Simulation summary

Within MACE-MPA-0 (machine-learned potential), Hg2NaAlAs2 [Ibam] (remark: without LO-TO splitting) is found to have a top optical phonon of 310 cm-1.

Within r2SCAN, GeSi3O8 [C2/m] (+1% biaxial strain parallel to (010)) is found to have a lattice constant a of 8.551 Å, a lattice constant b of 5.426 Å, a lattice constant c of 4.287 Å, a density of 4.757 g/cm³, a mean distance to the nearest neighbour of 1.773 Å and a shortest distance from Ge to its first shell of neighbours of 1.853 Å.

Sb2STe2 [R3m] was studied in GW (G0W0@PBE), where its calculated smallest direct gap equals 0.580 eV.

Within PBEsol, Fe2CoPdNi4 [Pmmm] is found to have a volume of 11.2 Å³/atom.

WN [P63/mmc] (+0.75% [1-100] uniaxial strain) was studied in PBE, where its lattice constant a equals 2.870 Å, its lattice constant c equals 11.58 Å, its density equals 15.99 g/cm³, its mean distance to the nearest neighbour equals 2.176 Å, its shortest distance from W to its first shell of neighbours equals 2.157 Å and its longest distance from W to its first shell of neighbours equals 2.237 Å. Experimentally, unstrained WN (phase not stated) has a density of 15940 kg/m³.

SnGeO4 [Pmn21] was studied in PBE, where its mean electron mass equals 0.17 m_e.

Within GFN1-xTB (tight binding), zinc blende InAs [F-43m] (-1.5% biaxial strain parallel to (001)) is found to have a lowest optical phonon at the zone centre (negative if imaginary) of 230.7 cm⁻¹.

Within PET-MAD-S 1.6 (machine-learned potential), YHfCu2Si4 [P4mm] (remark: without LO-TO splitting) is found to have a top optical phonon of 354 cm-1.

Within SCC-DFTB (tight binding), 4H-C (-0.8% [0001] uniaxial strain) is found to have a volume of 5.6 Å³/atom. In the lab, unstrained C (Fd-3m) shows a volume of 5.67 Å³/atom (313 K, diffraction).

Within LDA (VWN), Re2S3Se [P3m1] is found to have a density of states within about 0.2 eV of the Fermi level of 0.749 states/eV per atom.

Within revPBE, CoPtNi2Al4 [I4/mmm] (-1% biaxial strain parallel to (001)) is found to have a density of states within about 0.2 eV of the Fermi level of 0.480 states/eV per atom, a spin polarisation near the Fermi level of -22.14 % and a largest spin moment on one atom of 0.890 μB.

AuIn [P4/mmm] (input structure: Cmmm, No. 65) was studied in PBE (remark: doubtful), where its density of states within about 0.2 eV of the Fermi level equals 0.282 states/eV per atom and its mean Fermi velocity equals 11.88 10⁵ m/s.

Within MACE-MPA-0 (machine-learned potential), LaCr2BO6 [R32] is found to have a volume of 11.1 Å³/atom.

Within TASK, Cu2ZnSnS4 [I-4] (-2.4% biaxial strain in the (001) plane) is found to have a calculated band gap of 0.94 eV.

cubic BaZrO3 [Pm-3m] was studied in PBEsol, where its shear modulus (Hill average) equals 98.52 GPa, its Young's modulus (Hill average) equals 246.2 GPa, its elastic constant C11 equals 323.5 GPa, its elastic constant C12 equals 84.04 GPa and its elastic constant C44 equals 86.46 GPa. When it is measured, the shear modulus is 103 GPa (cubic perovskite) and the Young's modulus is 240.5 GPa (polycrystal, 96% dense, 298 K).

PtPdSi2 [Pmc21] was studied in SCAN, where its density of states within about 0.2 eV of the Fermi level equals 0.242 states/eV per atom.

AuCuSn8 [C222] (+0.5% [010] uniaxial strain) was studied in PBE (remark: doubtful: the k-mesh, or the interpolation on it, may be too coarse), where its energy relative to the unstrained cell equals 0.104 meV/atom and its uniaxial stress, positive in tension equals 0.222 GPa.

TiVO4 [Pnc2] (-2.4% biaxial strain in the (100) plane) was studied in PBEsol, where its density of states within about 0.4 eV of the Fermi level equals 0.425 states/eV per atom, its spin polarisation near the Fermi level equals 90.59 %, its largest spin moment on one atom equals 0.933 μB, its energy relative to the unstrained cell equals 14.85 meV/atom and its mean in-plane stress, positive in tension equals -10.01 GPa.

Sr2FeH6 [Fm-3m] was studied in MACE-MPA-0 (machine-learned potential) (remark: without LO-TO splitting), where its top optical phonon equals 1702 cm-1.

In5Sn [R32] was studied in PET-MAD-S 1.6 (machine-learned potential), where its volume equals 26.3 Å³/atom.

MgSiAs2 [P3m1] was studied in r2SCAN+D3(BJ), where its volume equals 23.7 Å³/atom.

Within LDA, Na3InF6 [Fm-3m] (under an applied pressure of 10 GPa) is found to have a lowest optical phonon at the zone centre (negative if imaginary) of -188.2 cm⁻¹.

Within r2SCAN, WMoP3Bi [Cm] is found to have a volume of 17.0 Å³/atom.

Within r2SCAN+D4, In4Se3S [P3m1] is found to have a mean electron mass of 0.14 m_e.